First-principles data

compound; symmetry; case; measured; theory; result
CuLi3F6; Pna2_1; -; -; GGA-PBE; "lattice constant a 9.723 Å; lattice constant b 8.453 Å; lattice constant c 5.019 Å; density 3.194 g/cm³; mean distance to the nearest neighbour 1.920 Å; shortest distance from Cu to another atom 1.912 Å"
Ge4SeTe3; C2/m; -; -; SCAN; computed smallest direct gap 0.262 eV
rock-salt ZrN; Fm-3m; -; volume 11.99 Å³/atom (diffraction); GGA-PBE; volume 12 Å³ per atom
BiSbO4; P21/c; -1.5% biaxial strain in the (001) plane; -; PBE+D3(BJ); electron effective mass 0.49 electron masses
TaW2N3; P-6m2; -; -; GGA-PBE; bulk modulus 364 GPa
Hg3CdS2Te2; Cmm2; -; -; Stillinger-Weber (force field); "shear modulus (Hill average) 18.53 GPa; Young's modulus (Hill average) 49.51 GPa; Poisson's ratio (Hill average) 0.336; longitudinal speed of sound in a polycrystal 3.190 km/s; transverse speed of sound in a polycrystal 1.585 km/s; elastic Debye temperature 172.2 K"
La2CoZrO6; P4/mmm; -; -; GGA-PBEsol; formation energy -2.9 eV per atom
InSc2YN4; R-3m; uniaxially strained by -3.6% along [0001], zero transverse strain; -; r²SCAN; electron effective mass 0.42 electron masses
stishovite (SiO2); -; -; volume 7.79 Å³/atom (diffraction); MACE-MPA-0+D3(BJ) (machine-learned potential); volume 8 Å³ per atom
TiK2F6; P-3m1; -; -; r2SCAN+D3(BJ)-ATM; computed band gap 5.5 eV
Cd5ZnS5Se; P2; -1.5% uniaxial strain along [001]; -; SevenNet-l3i5 (machine-learned potential); volume 26 Å³ per atom
Mg2SrN2; P4mm; -; -; GGA-PBEsol; volume 16 Å³ per atom